When monoclinic MgCdW2O8 (P2) is calculated with GGA-PBE, the mean electron effective mass is 2.56 electron masses.
We ran GGA-PBE on layered LiNiO2 (R-3m) (+3.6% biaxial strain in the (0001) plane) and found that its net magnetic moment is 0.25 μB per atom.
When cubic Mg7Mn (Fm-3m) (lattice fixed to that of Mg7Ti) is calculated with GGA-PBE, the mean distance to the nearest neighbour is 3.140 Å and the mean distance from the Mn site to its 12 nearest neighbours is 3.140 Å.
We ran MACE-MPA-0 (machine-learned potential) on monoclinic HfZr7N8 (C2/m) (biaxially strained by -0.75% in the (001) plane) and found that its volume is 12.1 Å³ per atom.
We ran HSE06@PBE on antiperovskite Ca3SbN (uniaxial [110] strain of -1%) and found that its computed smallest direct gap is 1.278 eV.
We ran AM05 on w-BN (P63mc) and found that its volume is 5.9 Å³ per atom. When BN (F-43m) is measured, the volume is 5.91 Å³/atom (diffraction).
We ran GGA-PBE on cubic Sr2HfTiO6 (Fm-3m) (remark: doubtful: it includes the strain energy of another functional's geometry) and found that its formation energy is -3.19 eV per atom.
We ran SevenNet-l3i5+D3(BJ) (machine-learned potential) on InLiH2F2 (R3m) and found that its lowest optical phonon at the zone centre (negative if imaginary) is -311.1 cm⁻¹.
We ran GGA-PBE on triclinic In4NPAs2 (P1) (54% unlike-species pairs, Cm ordering) (remark: doubtful: it relaxed to a cell whose proportions differ from the given one's by over 8%) and found that its energy relative to the Cm order with 46% unlike pairs is -18.11 meV/atom.
When hexagonal TaNbP2 (P-6m2) (at 4 GPa) is calculated with r²SCAN, the computed band gap is 0.00 eV.
When K2AgRuF6 (Fm-3m) is calculated with GGA-PBE (remark: doubtful: it includes the strain energy of another functional's geometry), the formation energy is -1.95 eV per atom.
We ran LDA on cubic KCdF3 (Pm-3m) (at 12 GPa) and found that its volume is 14.1 Å³ per atom. As measured, KCdF3 (Pnma) at ambient pressure has a volume of 16.13 Å³/atom (diffraction).
We ran r2SCAN+rVV10 on rhombohedral YLuO3 (R32) (remark: doubtful) and found that its hole mass (harmonic mean over directions) is 1.768 m_e.
When SiO2 (Pna21) (+3% biaxial strain in the (001) plane, other dimensions held) is calculated with SCAN, the mean electron effective mass is 0.56 electron masses. Measurements on SiO2 (amorphous) find an electron mass of 0.5 m_e (film, tunnelling effective mass, thermally grown thin oxide, Fowler-Nordheim tunnelling).
We ran PET-MAD-S 1.6 (machine-learned potential) on monoclinic Hf3Ti5Si8 (Pm) and found that its formation energy is -0.81 eV per atom.
We ran revPBE+D3(BJ) on CsCl-type LiPb and found that its volume is 21.0 Å³ per atom. In experiments on LiPb (Pm-3m), the volume is 21.84 Å³/atom (diffraction).
When Ru2NiAl3 (Pmmm) is calculated with r2SCAN+rVV10, the volume is 12.7 Å³ per atom.
When rhombohedral K5Cl3Br2 (R-3m) (applied [0001]–[11-20] shear of +2.4%) is calculated with WC, the hole mass (harmonic mean over directions) is 2.148 m_e.
We ran PBE+U on orthorhombic LiMn2O2F3 (Cmcm) and found that its volume is 12.3 Å³ per atom.
We ran PBE+D3(BJ) on monoclinic Mg2ZnCl6 (C2/m) and found that its static dielectric constant is 6.7.
When gallium nitride (GaN) (biaxially strained by +1.2% in the (0001) plane) is calculated with GGA-PBE, the energy relative to the unstrained cell is 3.997 meV/atom and the mean in-plane stress, positive in tension is 4.562 GPa.
When Al3V3N8 (P-6) is calculated with GGA-PBEsol, the density of states within about 0.4 eV of the Fermi level is 0.161 states/eV per atom.
When hexagonal Ta2V3Ge (P6_3/mmc) is calculated with GGA-PBE, the volume is 15.2 Å³ per atom.
We ran GGA-PBEsol on ZrSi4C3Ge2 (R3m) and found that its volume is 14.1 Å³ per atom.
When rhombohedral ScNaF4 (R-3m) is calculated with GGA-PBE, the formation energy is -3.52 eV per atom.
We ran r²SCAN on orthorhombic PbHg2Zn2S5 (Imm2) and found that its formation energy is -0.53 eV per atom.
When Ba2LaNbO6 (C2/m) (-3.6% biaxial strain in the (001) plane, other dimensions held) is calculated with r²SCAN (remark: without LO-TO splitting), the highest zone-center phonon frequency is 820 cm⁻¹.
When rock-salt InN (Fm-3m) is calculated with r²SCAN (remark: without LO-TO splitting), the highest zone-center phonon frequency is 284 cm⁻¹. Measurements on InN (F-43m) find a highest zone-centre phonon of 457 cm⁻¹ (film, Raman scattering).
We ran GGA-PBE on tetragonal Pb3ZrTi2O9 (P4mm) (uniaxial [110] strain of +1%) and found that its mean transverse strain is -0.801 %.
We ran GGA-PBE on orthorhombic NbW (Cmmm) (at 6 GPa) and found that its longest distance from Nb to its first shell of neighbours is 2.789 Å and its change in volume is -2.400 %.
When hexagonal BeSc2P2S (P-6m2) is calculated with GGA-PBEsol, the volume is 20.6 Å³ per atom.
When Sc2Se2Te (R3m) is calculated with rev-vdW-DF2 (remark: doubtful: the gap is so narrow that the bands may be inverted), the mean electron effective mass is 0.44 electron masses.